{"formula": "GaBNP", "case": "neutral Ga vacancy in a sheet, 32-atom cell", "xc": "HSE", "remark": "doubtful", "net spin moment of the cell [μB]": 1}
{"formula": "BaInCrF6", "sg": "P3m1", "xc": "DD-r²SCANH", "calculated widest gap near the Fermi level [eV]": 5.324, "calculated gap between filled and empty levels [eV]": 5.324, "largest spin moment on one atom [μB]": 2.886}
{"formula": "CuAl2-type FeGe2", "xc": "PBEsol+DMFT", "largest lasting moment of a d shell in the paramagnet [μB]": 0.929, "largest instantaneous moment of a d shell [μB]": 1.894}
{"formula": "TiBi2", "sg": "Fddd", "case": "(100) surface, 7.2 Å film", "xc": "r²SCAN", "surface energy [J/m2]": 0.71}
{"formula": "NiAgCu5", "sg": "I4mm", "xc": "HSE", "calculated band gap [eV]": 0.00}
{"formula": "Pt2Au", "sg": "I4/mmm", "case": "(100) surface plane, 7.0 Å slab", "xc": "EAM (force field)", "surface energy [J/m2]": 1.19}
{"formula": "CaLa2Pt2PdSn3", "sg": "Amm2", "xc": "r²SCAN+SOC", "remark": "doubtful: it includes the strain energy of another functional's geometry", "formation energy [eV/atom]": -1.03}
{"formula": "LiNi2Si", "sg": "Fm-3m", "xc": "HSE", "density of states within about 0.4 eV of the Fermi level [states/eV per atom]": 0.427}
{"formula": "BaIr2", "sg": "P4332", "case": "(001) surface, 8.4 Å film", "xc": "TASK", "work function [eV]": 2.83}
{"formula": "IrNi5Zn6", "sg": "Cmmm", "xc": "DFT-LDA", "density of states within about 0.4 eV of the Fermi level [states/eV per atom]": 0.389}
{"formula": "La8Sb5S3", "sg": "R-3m", "xc": "MACE-MPA-0 (machine-learned potential)", "volume [Å³/atom]": 31.4}
{"formula": "corundum-type Ti2O3", "sg": "R-3c", "xc": "r²SCAN", "volume [Å³/atom]": 10.4, "experimental value": "volume 10.44 Å³/atom (diffraction)"}